Simulation summary

When NiWTi<sub>2</sub> [#225] is calculated with PBEsol, the volume is 14.2 Å³/atom. We ran r2SCAN+SOC on HfScCo [Ima2] and found that its volume is 18.0 Å³/atom. When NiRh<sub>2</sub>CoLa<sub>2</sub> [#12] (+0.8% uniaxial strain along [010]) is calculated with PBEsol, the volume is 16.8 Å³/atom. When SnAg<sub>2</sub>MgSe<sub>3</sub>Te [#8] is calculated with r2SCAN, the volume is 28.9 Å³/atom. We ran LAK on ZrRuCoSi2 [I-4m2] and found that its volume is 14.8 Å³/atom. When Nb<sub>2</sub>HfC<sub>2</sub> [#71] is calculated with MS1, the volume is 13.8 Å³/atom. We ran MACE-MPA-0 (machine-learned potential) on CdBeZn2S4 [P3m1] and found that its volume is 20.2 Å³/atom. We ran HSE06 on Mn<sub>2</sub>CaAs<sub>2</sub> [#164] (+2% biaxial strain in the (0001) plane) (remark: not the ground state) and found that its volume is 23.6 Å³/atom. We ran PET-MAD-S 1.6 (machine-learned potential) on Sc4BS3 [Cmmm] and found that its volume is 17.3 Å³/atom. We ran r2SCAN on AgGeSb [F-43m] and found that its volume is 23.5 Å³/atom. When GaScYN<sub>3</sub> [#156] (+0.5% uniaxial strain along [1-100]) is calculated with r2SCAN, the volume is 11.8 Å³/atom. We ran PET-MAD-S 1.6 (machine-learned potential) on Lu2MoO6 [I-42m] and found that its volume is 13.4 Å³/atom. When zinc blende InN is calculated with SOGGA11, the volume is 15.8 Å³/atom. In experiments on InN (P63mc), the volume is 15.39 Å³/atom (diffraction). We ran revTPSS on RbRhSe2 [R-3m] and found that its volume is 24.0 Å³/atom. We ran WC on zinc blende SiGe (at 6 GPa) and found that its volume is 20.4 Å³/atom. We ran PBEsol on Al<sub>3</sub>GaInN<sub>5</sub> [#160] (-1.5% biaxial strain in the (0001) plane) and found that its volume is 11.3 Å³/atom.